Computed values

## RhNbO4 (I41md)
HSE06 results
computed E_g (direct): 2.547 eV

## tin(IV) sulfide (I-42d)
HSE06 results
computed E_g (direct): 3.142 eV
expt.: SnS2 (CdI2 type, P-3m1): smallest direct gap = 2.88 eV (single crystal, forbidden direct transitions, optical absorption)

## B5P2AsSb2 (100) surface (C2), film thickness 7.7 Å
HSE06 results
computed E_g (direct): 0.796 eV

## Rb2LiRhBr6 (10-10) surface (P-3m1), film thickness 18.9 Å
HSE06 results
computed E_g (direct): 3.085 eV

## BAs, (110) film, about 12 Å thick, with N for the outermost As
HSE06 results
computed E_g (direct): 0.586 eV

## Mg2Zn3S4Se (Cm), (010) surface, 5.9 Å film
HISS+SOC results
computed E_g (direct): 4.110 eV

## CsGaP (Immm)
HSE06 results
remark: doubtful
computed E_g (direct): 1.412 eV

## Rb2SrSnTe4 (I-42m), (001) surface, 11.9 Å film
HSE12s results
computed E_g (direct): 1.689 eV

## SrSiAs2O8 (C2/m)
HSE06 results
computed E_g (direct): 5.697 eV

## cubic calcium fluoride
LDA results
computed E_g (direct): 7.141 eV
expt.: smallest direct gap = 12.1 eV (far-UV reflectance)

## PbSnTe2 (Amm2), sheet, 2 layers
HSE06@PBE results
computed E_g (direct): 0.951 eV

## InAl2P2Sb (100) surface (I-4m2), film thickness 4.1 Å
GW (G0W0@r²SCAN) results
computed E_g (direct): 3.099 eV

## W2Mo3S4Se6 (Cm)
HSE06+D3(BJ) results
remark: doubtful: the k-points may have missed a band edge, or a crossing of bands
computed E_g (direct): 2.063 eV

## Ba4BiI5 (Immm)
r²SCAN results
computed E_g (direct): 1.561 eV

## Sr2NbN3 (C2/c)
HSE06 results
computed E_g (direct): 3.458 eV

## Rb2NaRhCl6 (P-3m1)
MS2 results
computed E_g (direct): 2.680 eV